DFT results

formula & symmetry & case & experimental value & functional & remark & result \\
\hline
NbTiCN & P3m1 & - & - & PBE & - & cell volume per atom 11 Å^3/atom \\
hafnium platinum silicide HfPt3Si4 & Pm & - & - & PET-OMAD-S (machine-learned potential) & - & formation energy -0.6 eV/atom \\
Mg3O2Se & P-3m1 & - & - & SevenNet-0 (machine-learned potential) & - & cell volume per atom 13 Å^3/atom \\
BiVO4 & P2/m & - & - & PBE+rVV10L & - & calculated energy gap 0.0 eV \\
TaNbCN & P3m1 & +2.4% (0001) biaxial strain & - & PBEsol & - & perpendicular strain ε⊥ along the (0001) normal -1.421 % \\
Nb4CN2 & I4/mmm & +1.5% biaxial strain in the (001) plane, other dimensions held & - & r2SCAN & - & ⟨dNN⟩ 2.148 Å; shortest N–neighbor distance in the first coordination shell 2.176 Å; maximum first-shell N–neighbour separation r_max 2.245 Å \\
ordered In1.5Al0.5O3 & R3 & +1.6% (0001) biaxial strain & - & PBE & - & cell volume per atom 12 Å^3/atom \\
6H-carborundum & - & +3% (0001) biaxial strain & unstrained SiC (6-layer polytype, P63mc): volume 10.36 Å³/atom (diffraction) & PET-OMAD-S+D3(BJ) (machine-learned potential) & - & cell volume per atom 11 Å^3/atom \\
scandium indium oxide ScInO3 & P63/mmc & - & - & PBEsol & without LO-TO splitting & top zone-centre optical mode 634 cm^-1 \\
zinc-blende aluminium nitride & - & - & AlN (F-43m): smallest direct gap 5.93 eV (film, spectroscopic ellipsometry) & PBE0 & - & calculated Eg^dir 6.449 eV \\
rhenium ditelluride & Pa-3 & +1.6% (110) biaxial strain & unstrained ReTe2 (orthorhombic, Pbca): density 9.712 g/cm³ (X-ray density) & PBE & - & volumetric mass density 10.16 g/cc; ⟨dNN⟩ 2.714 Å; shortest Te–neighbor distance in the first coordination shell 2.700 Å; maximum first-shell Te–neighbour separation r_max 3.053 Å; perpendicular strain ε⊥ along the (110) normal -1.169 % \\
TiSi3O8 & P3m1 & uniaxially strained by +2.4% along [1-100] & - & rigid-ion Morse (force field) & - & strain energy per atom 3.910 meV/atom; uniaxial tensile stress (negative in compression) 2.872 GPa \\
strontium calcium titanium oxide SrCaTi2O6 & Cmcm & +2% biaxial (001) strain at constant perpendicular cell length & - & PBEsol & - & calculated energy gap 2.0 eV \\
Pb3Ru2O7 & I4/mmm & - & - & SevenNet-0 (machine-learned potential) & - & lowest zone-centre optic mode frequency (negative when imaginary) -131.8 cm^-1 \\
magnesium zinc telluride MgZn2Te3 & Cm & - & - & PET-MAD-S 1.6 (machine-learned potential) & - & cell volume per atom 30 Å^3/atom \\
Pb2Si3C5 & P3m1 & - & - & LAK & - & mh* (harmonic average over directions) 0.340 mₑ \\
strontium gold silicide SrAuSi3 & I4mm & - & - & PBE+D3 & without LO-TO splitting & top zone-centre optical mode 362 cm^-1 \\
barium strontium vanadium oxide BaSrVO4 & Pna21 & - & - & r2SCAN & - & largest single-site spin moment (m_max) 0.910 μ_B \\
Pb2Cd3S4Se & Imm2 & - & - & rev-vdW-DF2 & - & calculated Eg^dir 1.058 eV \\
cubic perovskite sodium niobium oxide & - & - & a = 3.93 Å (phase I, cubic perovskite, approximate value); NaNbO3 (perovskite type): density 4.556 g/cm³ (X-ray cell volume) & PBEsol & - & volumetric mass density 4.442 g/cc; ⟨dNN⟩ 2.134 Å; lattice constant a 3.942 Å; mean bond length between the Na site and its 12 nearest neighbours 2.788 Å \\
niobium digermanide & I4/mmm & - & - & PBE & - & cell volume per atom 16 Å^3/atom \\
niobium cobalt indium sulfide Nb2CoInS2 & Pm & +3% (001) biaxial strain & - & SevenNet-0 (machine-learned potential) & - & cell volume per atom 17 Å^3/atom \\
NaCl-type sodium hydride & - & uniaxially strained by -1.2% along [001] & - & PBEsol & - & electron effective mass 0.46 mₑ \\
WSeTe & P-6m2 & - & - & LDA & - & calculated energy gap 0.7 eV \\